r²SCAN+rVV10 run on TiCuSn in P63mc (remark: the magnetic order is undecided) finished: maximum atomic magnetic moment μ_max = 0.30 Bohr magnetons, magnetic polarization J = 0.00 T, magnitude of the spin polarization at the Fermi level = 0.00 %, energy by which FM order is favored over the best competing order = -1 meV per magnetic atom
r²SCAN+U run on Sr2Cu3O5 in Cmmm finished: maximum atomic magnetic moment μ_max = 0.58 Bohr magnetons, magnetic polarization J = 0.00 T, energy by which FM order is favored over the best competing order = -148 meV per magnetic atom
r²SCAN+rVV10 run on CaNi4O6 in Cmcm finished: maximum atomic magnetic moment μ_max = 1.57 Bohr magnetons, magnetic polarization J = 0.00 T, magnitude of the spin polarization at the Fermi level = 0.00 %, energy by which FM order is favored over the best competing order = -27 meV per magnetic atom
r²SCAN+U run on Ni3O(OH)4 in Pnma finished: maximum atomic magnetic moment μ_max = 1.70 Bohr magnetons, magnetic polarization J = 0.00 T, energy by which FM order is favored over the best competing order = -35 meV per magnetic atom
r²SCAN+U run on triclinic copper tungstate in P-1 finished: maximum atomic magnetic moment μ_max = 0.73 Bohr magnetons, magnetic polarization J = 0.00 T, energy by which FM order is favored over the best competing order = -9 meV per magnetic atom; vs observed: ordered moment = 0.67 μB (for Cu)
r²SCAN+U run on Y2CuGe4O12 in P-1 (remark: the magnetic order is undecided) finished: maximum atomic magnetic moment μ_max = 0.74 Bohr magnetons, magnetic polarization J = 0.05 T, energy by which FM order is favored over the best competing order = 0.0 meV per magnetic atom
r²SCAN+rVV10 run on BaLaO in P4/nmm (remark: the magnetic order is undecided) finished: maximum atomic magnetic moment μ_max = 0.14 Bohr magnetons, magnetic polarization J = 0.07 T, magnitude of the spin polarization at the Fermi level = 16 %
r²SCAN+U run on KCu4MgV3O13 in P21/m finished: maximum atomic magnetic moment μ_max = 0.71 Bohr magnetons, magnetic polarization J = 0.00 T, energy by which FM order is favored over the best competing order = -11 meV per magnetic atom
r²SCAN+U run on Mg30FeGeO32 in P4/mmm finished: maximum atomic magnetic moment μ_max = 3.35 Bohr magnetons, magnetic polarization J = 0.00 T, energy by which FM order is favored over the best competing order = -5 meV per magnetic atom
r²SCAN+rVV10 run on Ba3GaO in Pm-3m finished: maximum atomic magnetic moment μ_max = 0.32 Bohr magnetons, magnetic polarization J = 0.05 T, magnitude of the spin polarization at the Fermi level = 38 %, energy by which FM order is favored over the best competing order = 13 meV per magnetic atom
r2SCAN run on Mn8Rh in I4/mmm finished: maximum atomic magnetic moment μ_max = 3.68 Bohr magnetons, magnetic polarization J = 0.00 T, magnitude of the spin polarization at the Fermi level = 11 %, energy by which FM order is favored over the best competing order = -270 meV per magnetic atom
r2SCAN run on Sr3Cr2S6 in R-3c finished: maximum atomic magnetic moment μ_max = 2.77 Bohr magnetons, magnetic polarization J = 0.00 T, energy by which FM order is favored over the best competing order = -31 meV per magnetic atom
r2SCAN run on Mn3Co4Ge in R-3m finished: maximum atomic magnetic moment μ_max = 3.12 Bohr magnetons, magnetic polarization J = 1.65 T, magnitude of the spin polarization at the Fermi level = 96 %, energy by which FM order is favored over the best competing order = 13 meV per magnetic atom
r²SCAN+rVV10 run on Cu2Sb-type manganese aluminum germanide finished: maximum atomic magnetic moment μ_max = 2.52 Bohr magnetons, magnetic polarization J = 0.62 T, magnitude of the spin polarization at the Fermi level = 46 %, energy by which FM order is favored over the best competing order = 32 meV per magnetic atom; vs observed: ordered moment = 1.4 μB (powder, for Mn, neutron diffraction), saturation magnetisation = 0.36 T
r²SCAN+rVV10 run on MnAs2S4 in C2/m finished: maximum atomic magnetic moment μ_max = 4.28 Bohr magnetons, magnetic polarization J = 0.00 T, energy by which FM order is favored over the best competing order = -16 meV per magnetic atom
r2SCAN run on Heusler Ni2MnSn in Fm-3m finished: maximum atomic magnetic moment μ_max = 3.85 Bohr magnetons, magnetic polarization J = 0.95 T, magnitude of the spin polarization at the Fermi level = 23 %, energy by which FM order is favored over the best competing order = 83 meV per magnetic atom; vs observed: saturation magnetisation = 0.754 T (full Heusler, approximate value)
r²SCAN+rVV10 run on Ba6NiAg2 in Amm2 (remark: the magnetic order is undecided) finished: maximum atomic magnetic moment μ_max = 0.11 Bohr magnetons, magnetic polarization J = 0.02 T, magnitude of the spin polarization at the Fermi level = 2 %
r2SCAN run on GeVO2 in R-3m finished: maximum atomic magnetic moment μ_max = 1.39 Bohr magnetons, magnetic polarization J = 0.00 T, magnitude of the spin polarization at the Fermi level = 0.00 %
r2SCAN run on Ni6GaAs in P4/mmm (remark: the magnetic order is undecided) finished: maximum atomic magnetic moment μ_max = 0.12 Bohr magnetons, magnetic polarization J = 0.06 T, magnitude of the spin polarization at the Fermi level = 50 %, energy by which FM order is favored over the best competing order = 1 meV per magnetic atom
r2SCAN run on Sc3Al in P63/mmc finished: maximum atomic magnetic moment μ_max = 0.38 Bohr magnetons, magnetic polarization J = 0.22 T, magnitude of the spin polarization at the Fermi level = 51 %, energy by which FM order is favored over the best competing order = 7 meV per magnetic atom
r2SCAN run on Fe4CoSiB2 in I4/mcm finished: maximum atomic magnetic moment μ_max = 2.27 Bohr magnetons, magnetic polarization J = 1.52 T, magnitude of the spin polarization at the Fermi level = 54 %, energy by which FM order is favored over the best competing order = 17 meV per magnetic atom; vs observed: Fe4CoSiB2 (alloy, tetragonal Cr5B3 type, I4/mcm): saturation moment per atom = 0.905 μB (5 K, SQUID magnetometry)
r2SCAN run on LaTi4Se8 in C2 finished: maximum atomic magnetic moment μ_max = 0.69 Bohr magnetons, magnetic polarization J = 0.00 T, energy by which FM order is favored over the best competing order = -9 meV per magnetic atom
r²SCAN+rVV10 run on diiron silicide in P-3m1 finished: maximum atomic magnetic moment μ_max = 2.82 Bohr magnetons, magnetic polarization J = 0.00 T, magnitude of the spin polarization at the Fermi level = 0.00 %, energy by which FM order is favored over the best competing order = -28 meV per magnetic atom
r2SCAN run on Sc2VRe3 in R-3m (remark: the magnetic order is undecided) finished: maximum atomic magnetic moment μ_max = 0.21 Bohr magnetons, magnetic polarization J = 0.02 T, magnitude of the spin polarization at the Fermi level = 4 %, energy by which FM order is favored over the best competing order = 2 meV per magnetic atom
r2SCAN run on FeAs2S4 in Pnma finished: maximum atomic magnetic moment μ_max = 3.36 Bohr magnetons, magnetic polarization J = 0.00 T, energy by which FM order is favored over the best competing order = -22 meV per magnetic atom
r2SCAN run on Fe9Ir3B4 in Pm finished: maximum atomic magnetic moment μ_max = 2.78 Bohr magnetons, magnetic polarization J = 1.67 T, magnitude of the spin polarization at the Fermi level = 51 %, energy by which FM order is favored over the best competing order = 20 meV per magnetic atom
r2SCAN run on MgRuO4 in P2/c finished: maximum atomic magnetic moment μ_max = 0.82 Bohr magnetons, magnetic polarization J = 0.00 T, energy by which FM order is favored over the best competing order = -55 meV per magnetic atom
r2SCAN run on CuAl2-type iron digermanide finished: maximum atomic magnetic moment μ_max = 2.08 Bohr magnetons, magnetic polarization J = 0.00 T, magnitude of the spin polarization at the Fermi level = 0.00 %, energy by which FM order is favored over the best competing order = -68 meV per magnetic atom; vs observed: ordered moment = 1 μB (for Fe, 4.2 K, approximate)
r2SCAN run on Mo6Fe7 mu phase finished: maximum atomic magnetic moment μ_max = 2.71 Bohr magnetons, magnetic polarization J = 0.00 T, magnitude of the spin polarization at the Fermi level = 0.00 %, energy by which FM order is favored over the best competing order = -25 meV per magnetic atom
r²SCAN+U run on Cd6MnO8 in Fm-3m finished: maximum atomic magnetic moment μ_max = 2.75 Bohr magnetons, magnetic polarization J = 0.00 T, energy by which FM order is favored over the best competing order = -3 meV per magnetic atom
r2SCAN run on ScTiO in P3m1 (remark: the magnetic order is undecided) finished: maximum atomic magnetic moment μ_max = 0.64 Bohr magnetons, magnetic polarization J = 0.00 T, magnitude of the spin polarization at the Fermi level = 0.00 %, energy by which FM order is favored over the best competing order = -3 meV per magnetic atom
r2SCAN run on ScZrTi2As2 in I4mm finished: maximum atomic magnetic moment μ_max = 0.55 Bohr magnetons, magnetic polarization J = 0.00 T, magnitude of the spin polarization at the Fermi level = 0.00 %, energy by which FM order is favored over the best competing order = -26 meV per magnetic atom